crystal	symmetry	case	method	remark	atomic volume [Å3/atom]	experimental value
orthorhombic perovskite VScO3	-	-0.5% uniaxial strain parallel to [010]	CHGNet 0.3.0 (machine-learned potential)	-	10.8	-
SrAg2SiTe4	I222	-	r2SCAN	-	31.1	-
GePbC2	P3m1, #156	-	r2SCAN	-	15.4	-
cubic CuLaO3	-	at a pressure of 4 GPa	HSE06	-	11.0	CuLaO3 (P4/mmm) at ambient pressure: volume 11.59 Å³/atom (diffraction)
Pt2YGe2	P4/nmm, #129	at a pressure of 6 GPa	r2SCAN	doubtful: the cell's symmetry or starting geometry may have kept it from a lower structure	17.6	-
MnMoAs	P4/nmm, #129	+3% uniaxial strain parallel to [100]	PBEsol	-	15.1	-
C2H4N2Se2	P21/c	at 0.5 GPa	HSE06+D3	-	13.2	-
MnCuCo4Sn2	P4/mmm	-0.75% biaxial strain in the (001) plane	HISS	doubtful: it relaxed to a cell whose proportions differ from the given one's by over 8%	14.9	-
Ga5InP2Sb4	P3m1, #156	-0.75% (0001) biaxial strain	PET-MAD-S 1.6+D3(BJ) (machine-learned potential)	-	26.1	-
Co2Ru2NbTi	Imm2, #44	+1.5% (010) biaxial strain	PBEsol	-	13.7	-
Ga3Al5P6Sb2	Cm, #8	-	GFN1-xTB (tight binding)	-	22.6	-
Cu3Pd5	I4mm, #107	-	r2SCAN	-	13.7	-
BeO	P4_2/mnm, #136	-2% uniaxial strain parallel to [100]	PBEsol	-	7.1	unstrained BeO (P42/mnm): volume 6.97 Å³/atom (diffraction)
HfTiPd2Ge4	P4mm	-	MACE-MPA-0 (machine-learned potential)	-	16.8	-
Mo4ZrHfO16	C2, #5	-	r2SCAN	-	12.9	-
perovskite GaNdO3	-	+2% (001) biaxial strain	MACE-MPA-0 (machine-learned potential)	-	12.2	unstrained GaNdO3 (Pnma): volume 11.44 Å³/atom (diffraction)